Relaxed structures from a DFT study of Be on Zr's site in ZrSiO4 (I41/amd)

They can include metastable forms and reference structures, such as a clean host or a free molecule. Learned potentials proposed many of the starting structures, and made any amorphous part.

A periodic cell (BeO64Si16Zr15, charge +3, net moment 1 μB), relaxed in DD-RSH-CAM with forces of up to 0.19 eV/Å left:
96
Lattice="6.6226 -6.6226 5.988 6.6226 6.6226 5.988 -6.6226 -6.6226 5.988" pbc="T T T"
O 1.217 -1.468 2.59
O -1.216 -1.448 2.605
Si 0.004 -1.561 3.634
Zr 3.306 1.691 3.74
O 0.001 -3.125 4.095
O 3.269 -2.835 4.146
O 3.313 -0.402 4.132
O 0.026 -0.609 4.908
Si 3.262 -1.605 5.164
Zr 0.013 -5.114 5.333
O -4.493 -4.947 5.651
O -2.072 -4.949 5.682
O 2.099 -4.948 5.701
O 4.53 -4.914 5.671
O 2.137 1.65 5.667
O 4.598 1.643 5.723
O 5.892 -0.992 6.145
O 4.609 -1.551 6.227
O 2.176 -1.67 6.346
Si -3.293 -4.955 6.743
Zr 6.614 5.104 6.738
Si 3.327 -4.921 6.753
Zr -0.061 -1.567 6.846
Si 3.342 1.654 6.758
O 6.62 -6.088 7.137
O 0.022 -3.708 7.098
O 6.758 -3.692 7.143
O -0.018 -6.153 7.217
O 6.623 2.92 7.266
O -3.276 -6.165 7.812
O 3.314 -6.122 7.846
O -3.319 -3.756 7.837
O 3.354 -3.692 7.813
O 3.307 0.423 7.813
O 3.335 2.867 7.829
Zr -3.318 -8.268 8.191
Zr 3.314 -8.248 8.233
Si 0.006 -4.892 8.229
Si 6.663 -4.889 8.23
Zr 3.195 -1.639 8.302
O -1.217 -8.384 8.678
O 1.188 -8.172 8.729
O -1.23 -1.608 8.67
O 1.168 -1.609 8.683
O 7.898 -1.658 8.756
Si 6.629 2.377 8.764
O 5.344 -1.55 8.902
O 7.837 -4.977 9.34
O -1.187 -4.86 9.324
O 1.192 -4.903 9.337
O 5.45 -4.908 9.312
O 5.396 1.533 9.319
O 7.865 1.543 9.33
Si -0.028 -8.38 9.738
Zr 3.34 -4.971 9.733
Si -0.047 -1.585 9.746
Zr 9.936 1.641 9.745
Zr 3.325 1.662 9.734
Si 6.758 -1.663 9.81
O 3.381 -9.475 10.113
O 3.351 -0.473 10.149
O 3.301 -7.061 10.183
O 3.254 -2.877 10.165
O 9.957 -2.859 10.191
O 9.944 -0.431 10.189
O 0.189 -9.524 10.821
O -0.019 -2.785 10.829
O -0.018 -0.405 10.823
O -0.421 -7.112 10.872
O 6.669 -2.884 10.857
O 6.648 -0.492 10.91
Zr -0.008 -11.614 11.219
Si 3.338 -8.301 11.223
Zr 6.64 -4.943 11.241
Zr -0.016 -4.734 11.176
Si 3.318 -1.672 11.241
Si 9.934 -1.643 11.257
O 4.472 -4.96 11.639
O 1.996 -5.027 11.711
Be 0.746 -9.161 12.301
O 2.101 -8.41 12.273
O 4.549 -8.307 12.296
O 4.527 -1.674 12.316
O 2.096 -1.636 12.288
O 8.726 -1.643 12.35
O 11.149 -1.632 12.318
Si 3.262 -4.985 12.737
Zr 6.627 -1.68 12.775
O 6.61 -6.153 13.154
O 6.655 -3.752 13.162
O 3.326 -6.201 13.799
O 3.257 -3.767 13.805
Si 6.633 -4.951 14.243
Zr 3.245 -8.273 14.257
O 7.843 -4.999 15.302
O 5.424 -4.929 15.311

A periodic cell (BeO64Si16Zr15, charge -1, net moment 1 μB), relaxed in HSE06 with forces of up to 0.21 eV/Å left:
96
Lattice="6.6226 -6.6226 5.988 6.6226 6.6226 5.988 -6.6226 -6.6226 5.988" pbc="T T T"
O -1.22 -1.704 2.7
O 1.233 -1.708 2.684
Zr 3.299 1.655 3.744
Si 0.015 -1.684 3.755
O 3.301 -0.441 4.146
O 3.362 -2.872 4.176
O 0.022 -2.899 4.828
O 0.02 -0.461 4.823
Zr -0.001 -5.004 5.231
Si 3.339 -1.641 5.239
O -4.504 -4.988 5.65
O -2.081 -4.964 5.671
O 2.091 -4.964 5.656
O 4.51 -4.982 5.652
O 2.101 1.648 5.666
O 4.524 1.638 5.655
O 2.135 -1.682 6.317
O 4.568 -1.513 6.301
Be 5.935 -0.786 6.277
Si -3.306 -4.97 6.735
Si 3.31 -4.965 6.734
Si 3.313 1.654 6.742
Zr 6.635 4.968 6.748
Zr 0.047 -1.661 6.762
O 6.635 -3.857 7.11
O 6.499 0.413 7.097
O 6.632 2.836 7.149
O -0.003 -6.179 7.154
O 0.02 -3.751 7.162
O 6.627 -6.286 7.251
O -3.306 -6.179 7.817
O 3.312 -6.18 7.814
O -3.333 -3.737 7.795
O 3.324 -3.749 7.81
O 3.324 0.441 7.82
O 3.309 2.873 7.812
Zr -3.297 -8.289 8.228
Zr 3.308 -8.28 8.216
Si 0.002 -4.967 8.228
Si 6.629 -4.985 8.229
Si 6.592 1.6 8.21
Zr 3.396 -1.655 8.268
O -1.21 -8.253 8.624
O 1.228 -8.2 8.664
O -1.196 -1.642 8.662
O 1.239 -1.637 8.66
O 7.981 -1.667 8.848
O 5.324 -1.648 8.814
O 1.217 -4.985 9.309
O 5.413 -4.979 9.329
O 7.841 -4.977 9.331
O -1.218 -4.944 9.299
O 5.396 1.636 9.307
O 7.828 1.583 9.271
Si -0.005 -8.307 9.732
Zr 3.334 -4.951 9.725
Si 6.643 -1.676 9.714
Si 0.02 -1.615 9.736
Zr 3.288 1.618 9.735
Zr 9.947 1.637 9.738
O 3.312 -9.511 10.16
O 3.361 -7.056 10.157
O 3.27 -2.897 10.181
O 10.013 -2.895 10.193
O 3.28 -0.445 10.181
O 10.002 -0.438 10.187
O 0.011 -9.631 10.591
O -0.121 -7.072 10.806
O 0.017 -2.859 10.797
O 6.625 -2.887 10.835
O 6.628 -0.458 10.834
O 0.014 -0.433 10.843
Si 3.424 -8.286 11.188
Zr 6.624 -4.96 11.231
Zr 0.005 -4.91 11.195
Si 3.306 -1.67 11.238
Si 9.961 -1.663 11.245
Zr -0.001 -11.514 11.292
O 2.084 -4.996 11.645
O 4.518 -4.971 11.657
O 2.09 -8.243 12.236
O 4.564 -8.3 12.306
O 2.105 -1.678 12.329
O 4.525 -1.672 12.306
O 8.734 -1.662 12.307
O 11.159 -1.669 12.338
Si 3.298 -4.989 12.725
Zr 6.625 -1.659 12.709
O 6.63 -6.183 13.123
O 6.632 -3.752 13.171
O 3.268 -6.238 13.757
O 3.301 -3.783 13.812
Si 6.62 -4.986 14.232
Zr 3.278 -8.294 14.303
O 5.367 -5.038 15.253
O 7.86 -5.03 15.268

A periodic cell (BeO64Si16Zr15, charge +2), relaxed in r2SCAN with forces of up to 0.32 eV/Å left:
96
Lattice="6.6226 -6.6226 5.988 6.6226 6.6226 5.988 -6.6226 -6.6226 5.988" pbc="T T T"
O 1.226 -1.467 2.615
O -1.228 -1.449 2.628
Si 0.002 -1.566 3.659
Zr 3.305 1.695 3.739
O 0.001 -3.153 4.112
O 3.277 -2.848 4.148
O 3.329 -0.392 4.138
O 0.039 -0.588 4.92
Si 3.263 -1.607 5.171
Zr 0.005 -5.134 5.312
O 2.085 -4.951 5.684
O -4.517 -4.928 5.669
O -2.068 -4.938 5.675
O 4.536 -4.903 5.68
O 4.599 1.633 5.729
O 2.12 1.658 5.667
O 4.613 -1.57 6.237
O 5.921 -0.944 6.199
O 2.169 -1.684 6.34
Si -3.296 -4.945 6.742
Zr 6.611 5.111 6.74
Si 3.314 -4.925 6.753
Si 3.331 1.657 6.76
Zr -0.002 -1.582 6.864
O 6.611 -6.086 7.137
O 0.03 -3.713 7.1
O -0.03 -6.177 7.211
O 6.744 -3.669 7.151
O 6.613 2.923 7.248
O -3.273 -6.171 7.804
O 3.3 -6.149 7.827
O -3.316 -3.739 7.834
O 3.33 -3.711 7.83
O 3.285 0.429 7.82
O 3.33 2.889 7.82
Zr -3.313 -8.265 8.196
Zr 3.305 -8.25 8.243
Si 0.001 -4.905 8.226
Si 6.65 -4.875 8.229
Zr 3.368 -1.633 8.329
O -1.23 -8.364 8.689
O 1.212 -8.145 8.732
O -1.225 -1.617 8.679
O 1.211 -1.61 8.684
Si 6.624 2.351 8.742
O 5.294 -1.647 8.821
O 7.92 -1.645 8.788
O 7.842 -4.98 9.33
O -1.205 -4.863 9.318
O 1.194 -4.933 9.339
O 5.425 -4.929 9.304
O 5.377 1.503 9.282
O 7.877 1.51 9.282
Si -0.017 -8.355 9.734
Zr 3.327 -4.966 9.735
Si 6.618 -1.67 9.704
Si -0.011 -1.58 9.737
Zr 9.937 1.643 9.741
Zr 3.312 1.652 9.74
O 3.367 -9.483 10.125
O 3.311 -7.046 10.194
O 3.225 -2.898 10.207
O 9.973 -2.876 10.203
O 3.261 -0.425 10.203
O 9.971 -0.412 10.204
O 0.173 -9.496 10.836
O 6.629 -2.892 10.824
O -0.005 -2.785 10.832
O -0.012 -0.386 10.821
O -0.359 -7.051 10.865
O 6.625 -0.49 10.873
Zr -0.006 -11.588 11.226
Si 3.344 -8.296 11.239
Zr 6.625 -4.934 11.235
Zr -0.016 -4.742 11.194
Si 3.292 -1.66 11.25
Si 9.933 -1.643 11.256
O 4.483 -4.949 11.649
O 1.975 -5.06 11.738
Be 0.706 -9.094 12.347
O 2.083 -8.371 12.281
O 4.573 -8.321 12.298
O 4.523 -1.665 12.312
O 2.071 -1.642 12.315
O 8.712 -1.646 12.336
O 11.159 -1.64 12.321
Si 3.265 -4.987 12.741
Zr 6.621 -1.675 12.726
O 6.605 -6.149 13.163
O 6.656 -3.728 13.16
O 3.369 -6.204 13.806
O 3.248 -3.75 13.798
Si 6.627 -4.935 14.241
Zr 3.238 -8.266 14.266
O 7.845 -4.966 15.304
O 5.409 -4.9 15.311

A periodic cell (BeO64Si16Zr15), relaxed in r2SCAN with forces of up to 0.30 eV/Å left:
96
Lattice="6.6226 -6.6226 5.988 6.6226 6.6226 5.988 -6.6226 -6.6226 5.988" pbc="T T T"
O -1.197 -1.741 2.674
O 1.25 -1.714 2.721
Zr 3.306 1.644 3.749
Si 0.002 -1.689 3.757
O 3.398 -2.86 4.206
O 3.29 -0.43 4.186
O -0.049 -0.471 4.834
O -0.037 -2.881 4.867
Zr -0.002 -4.994 5.236
Si 3.36 -1.633 5.274
O 4.519 -4.985 5.649
O -4.503 -4.982 5.661
O -2.079 -4.95 5.681
O 2.083 -4.914 5.656
O 4.552 1.615 5.66
O 2.102 1.653 5.677
O 2.111 -1.683 6.331
O 4.582 -1.508 6.335
Si -3.303 -4.959 6.75
Si 3.312 -4.945 6.719
Zr 0.016 -1.669 6.729
Si 3.33 1.639 6.739
Zr 6.663 4.958 6.756
O 0.054 -6.188 7.137
O 6.637 -3.839 7.113
O 6.481 0.393 7.142
O 6.66 2.827 7.144
O 6.646 -6.286 7.242
O -0.038 -3.746 7.197
Be 5.753 -0.978 7.203
O -3.304 -6.189 7.818
O 3.304 -6.173 7.77
O -3.32 -3.754 7.845
O 3.339 -3.725 7.802
O 3.341 0.419 7.816
O 3.347 2.862 7.801
Zr 3.354 -8.281 8.174
Si 0.023 -4.993 8.236
Si 6.643 -4.981 8.222
Si 6.603 1.618 8.231
Zr -3.276 -8.27 8.274
Zr 3.28 -1.66 8.281
O 1.269 -8.348 8.555
O -1.191 -1.648 8.628
O 5.431 -1.541 8.645
O -1.165 -8.109 8.732
O 1.225 -1.657 8.663
O 7.989 -1.676 8.761
O 1.248 -4.951 9.301
O 5.419 -4.971 9.313
O 7.846 -4.986 9.337
O 7.836 1.621 9.29
O 5.394 1.658 9.316
O -1.166 -5.098 9.351
Si 0.104 -8.438 9.678
Zr 3.351 -4.946 9.707
Si 6.687 -1.662 9.686
Si 0.005 -1.649 9.739
Zr 3.285 1.658 9.741
Zr 9.962 1.659 9.733
O 3.387 -7.023 10.03
O 3.195 -9.477 10.123
O 3.35 -2.862 10.172
O 10.057 -2.899 10.197
O 3.321 -0.439 10.181
O 10.018 -0.433 10.195
O -0.037 -9.713 10.556
O 0.593 -7.22 10.805
O 0.003 -2.898 10.787
O 6.591 -2.881 10.774
O 0.013 -0.463 10.835
O 6.646 -0.451 10.794
Si 3.109 -8.19 11.094
Zr 6.622 -4.97 11.224
Zr 0.035 -4.931 11.229
Si 9.995 -1.664 11.243
Zr 0 -11.56 11.296
Si 3.342 -1.65 11.262
O 1.552 -7.866 11.731
O 2.101 -4.965 11.656
O 4.528 -4.987 11.658
O 4.11 -8.277 12.344
O 2.121 -1.682 12.327
O 8.742 -1.675 12.257
O 11.197 -1.669 12.325
O 4.559 -1.649 12.338
Si 3.316 -4.972 12.741
Zr 6.655 -1.661 12.692
O 6.623 -6.216 13.115
O 6.599 -3.76 13.16
O 3.25 -6.192 13.809
O 3.343 -3.741 13.81
Si 6.619 -5.008 14.219
Zr 3.311 -8.273 14.337
O 5.377 -5.088 15.247
O 7.869 -5.064 15.246
